Compound & Symmetry & Case & Method & Remark & Result & experimental value \\
\hline
ReCs2Cl6 & Fm-3m & - & MACE-MPA-0 (machine-learned potential) & - & isotropic aggregate VP 2.092 km/s; transverse wave speed cT in a polycrystalline solid 1.197 km/s; Debye characteristic temperature from elastic data 122.8 K & - \\
antifluorite K2PtCl6 & Fm-3m & - & PBE & - & volume 27.9 A^3/atom & volume = 24.95 Å³/atom (8 K, diffraction) \\
ZrV3Si2Ge2 & Pm & on the lattice of ZrTi3Si2Ge2 & PBEsol & - & net magnetization 0.00 Bohr magnetons per atom & - \\
CdI2-type HfS2 & - & (0001) in-plane biaxial strain of -3% & GW (G₀W₀@LDA) & - & calculated band gap 1.45 eV & unstrained HfS2 (P-3m1): band gap = 1.96 eV \\
CsH2PO4 & P2_1/m & - & PBEsol & doubtful: two programs disagree under PBEsol & minimum optical phonon frequency ω_min at the Γ point (imaginary modes negative) -424.2 cm^-1 & - \\
Bi2Ca2Ba & P-3m1 & - & PET-OMat-S (machine-learned potential) & - & volume 41.6 A^3/atom & - \\
NbSiC2 & P3m1 & - & MACE-MPA-0 (machine-learned potential) & without LO-TO splitting & ω_max(Γ) 699 cm^-1 & - \\
MoReTe4 & P-6m2 & - & r2SCAN+rVV10 & - & net magnetization 0.16 Bohr magnetons per atom & - \\
ReTiTe4 & P-6m2 & - & rev-vdW-DF2 & - & volume 26.3 A^3/atom & - \\
BiSbS3 & - & nanosheet, uniaxial strain of -0.75% in the sheet plane, transverse to the shortest primitive vector & r²SCAN & doubtful & electron affinity χ 5.11 eV & - \\
Gd2Co7-type Ni7La2 & - & (0001) in-plane biaxial strain of -2% & PBE & - & electronic density of states near the Fermi level (within about 0.4 eV) 0.915 states/eV per atom & - \\
ordered GaTe0.5Se0.5 & P-6m2 & (0001) in-plane biaxial strain of -2% & PBE+D3(BJ) & - & reciprocal of the direction-averaged inverse hole effective mass 0.215 m_0; strain energy per atom 7.215 meV atom⁻¹; half-trace of the in-plane stress tensor (compression negative) -2.087 GPa & - \\
TiSiO4 & F-43m & strained +2.4% in shear between [110] and [001] & HSE06 & - & calculated band gap 5.67 eV & - \\
In4PSb3 & Pmm2 & - & PET-MAD-S 1.6 (machine-learned potential) & without LO-TO splitting & ω_max(Γ) 289 cm^-1 & - \\
Ti2SC & P63/mmc & - & PBEsol & - & electronic density of states near the Fermi level (within about 0.2 eV) 0.247 states/eV per atom & - \\
InSbSe2Te & R3m & - & PBE+D3(BJ) & - & bulk modulus B0 36 GPa & - \\
rhombohedral Bi & - & (0001) in-plane biaxial strain of +1.5% & PBEsol & - & out-of-plane strain ε⊥ for the (0001) orientation -1.735 % & - \\
In2AlScO6 & R3 & uniaxial [0001] strain of -4.5% & PBEsol & - & unit-cell parameter a 5.332 Å; cell length c 13.36 Å; ρ 6.023 g cm⁻³; average nearest-neighbour interatomic distance 1.974 Å; distance from scandium to the closest atom in its first coordination shell 2.040 Å; longest Sc bond length in the first coordination shell 2.163 Å & - \\
PdCoFe2 & Pmmm & - & EAM (force field) & - & bulk modulus B0 155 GPa & - \\
InAu2 & P6_3/mmc & - & PBEsol & - & electronic density of states near the Fermi level (within about 0.2 eV) 0.243 states/eV per atom & - \\
SnPb2S2Se & Cm & - & AM05 & - & calculated band gap 0.20 eV & - \\
ordered Sc0.4In0.2Al0.4N & I4/mmm & uniaxial [001] strain of +1% & PBEsol & - & calculated lowest direct band-gap energy E_dir 0.715 eV & - \\
ZrPt3Si4 & Pm & +1.5% biaxial strain in the (001) plane & SevenNet-l3i5 (machine-learned potential) & - & volume 16.6 A^3/atom & - \\
Ir2NiGe2Si & P3m1 & on the lattice of Co2NiGe2Si & PBE & - & electronic density of states near the Fermi level (within about 0.2 eV) 0.249 states/eV per atom & - \\